Simulation summary

Fe₆PtGe [#123]
functional: WC
near-Fermi-level density of states (DOS, window half-width ≈ 0.2 eV): 0.799 states/eV per atom
spin polarisation in the vicinity of the Fermi level: -23.93 %
maximum site-projected spin moment: 2.588 μB

diamond cubic Sn
functional: GFN1-xTB (tight binding)
volume: 34.4 Å^3/atom
observed: volume = 34.19 Å³/atom (diffraction)

SiC [#156]
functional: DFT-LDA
volume: 10.5 Å^3/atom
observed: SiC (24-layer polytype, R3m): volume = 10.37 Å³/atom (diffraction)

In3GaSe4 [I-42m]
functional: PW91
volume: 27.7 Å^3/atom